{"formula": "Sb2O3", "sg": "Pccn", "case": "+4.5% biaxial strain in the (001) plane", "xc": "MACE-MPA-0 (machine-learned potential)", "strain energy Es [meV atom⁻¹]": 11.29, "half-trace of the in-plane stress tensor (compression negative) [GPa]": 1.820}
{"formula": "chalcopyrite cadmium tin arsenide", "xc": "PBEsol", "remark": "without LO-TO splitting", "ω_max(Γ) [cm^-1]": 223}
{"formula": "Pd-Ni-Sn compound PdNiSn2", "sg": "#26", "case": "-1.5% strain applied along the [010] axis", "xc": "PBEsol", "remark": "doubtful", "strain energy Es [meV atom⁻¹]": 0.708}
{"formula": "Ir3VO6 (iridium vanadium oxide)", "sg": "#146", "xc": "CHGNet 0.3.0 (machine-learned potential)", "B0 [GPa]": 183}
{"formula": "CdZnS2", "sg": "I-42d", "xc": "LDA", "mean atomic volume [Å³/atom]": 21.1}
{"formula": "ScGa2AlN4 (scandium gallium aluminum nitride)", "sg": "#156", "case": "pressure: 16 GPa", "xc": "LDA", "calculated minimum direct band gap [eV]": 2.997}
{"formula": "Si2GeO6", "sg": "C222", "xc": "PBEsol", "mean atomic volume [Å³/atom]": 14.6}
{"formula": "beta-silicon carbide", "experiment": "band gap = 2.2 eV (3C, bulk)", "xc": "r²SCAN", "calculated VBM–CBM gap [eV]": 1.74}
{"formula": "P2Te3", "sg": "#62", "xc": "PBE+D3(BJ)", "remark": "doubtful: the gap is so narrow that the bands may be crossed or inverted", "calculated VBM–CBM gap [eV]": 0.11}
{"formula": "Mg2HfTiO6 (magnesium hafnium titanium oxide)", "sg": "#123", "xc": "HSE06", "calculated minimum direct band gap [eV]": 2.624}
{"formula": "spinel iron chromium sulfide", "sg": "#227", "case": "pressure: 4 GPa", "experiment": "FeCr2S4 (Fd-3m): ordered moment = 3.69 μB (for Fe, at 4 K, by neutron diffraction, on a powder)", "xc": "r²SCAN", "mean density of states in a window of roughly ±0.4 eV centred on EF [states/eV per atom]": 0.366, "spin polarization ratio near the Fermi energy [%]": 97.04, "maximum local spin moment [μB]": 3.231}
{"formula": "SiGe9", "sg": "#44", "xc": "PBE", "mean atomic volume [Å³/atom]": 23.6}
{"formula": "Ba2ZrTiO6 (barium zirconium titanium oxide)", "sg": "#225", "experiment": "Ba2ZrTiO6 (alloy, Pm-3m): band gap = 3.3 eV (diffuse reflectance)", "xc": "HSE06", "calculated VBM–CBM gap [eV]": 3.89}
{"formula": "BaCaHf2O6 (barium calcium hafnium oxide)", "sg": "#123", "xc": "MACE-MPA-0 (machine-learned potential)", "Voigt–Reuss–Hill shear modulus [GPa]": 86.72, "Young's modulus E in the Hill approximation [GPa]": 221.2, "c11 [GPa]": 319.4, "c12 [GPa]": 92.04, "c13 [GPa]": 83.24, "c33 [GPa]": 320.4}
{"formula": "monoclinic hafnia", "sg": "#14", "experiment": "shear modulus = 109.2 GPa (powder, sonic resonance at room temperature), Young's modulus = 240 GPa (monoclinic, 298 K); HfO2 (phase not stated): Poisson's ratio = 0.2", "xc": "SevenNet-0 (machine-learned potential)", "Voigt–Reuss–Hill shear modulus [GPa]": 90.47, "Young's modulus E in the Hill approximation [GPa]": 230.2, "energy relative to the Pca21 phase [meV atom⁻¹]": -24.77, "ν_VRH": 0.272, "aggregate compressional wave velocity VP [km/s]": 5.372, "transverse sound velocity vt of the polycrystalline aggregate [km/s]": 3.005}
{"formula": "Ti-Ta-Nb-Ru compound TiTaNb2Ru8", "sg": "#160", "xc": "r²SCAN", "mean density of states in a window of roughly ±0.4 eV centred on EF [states/eV per atom]": 1.134}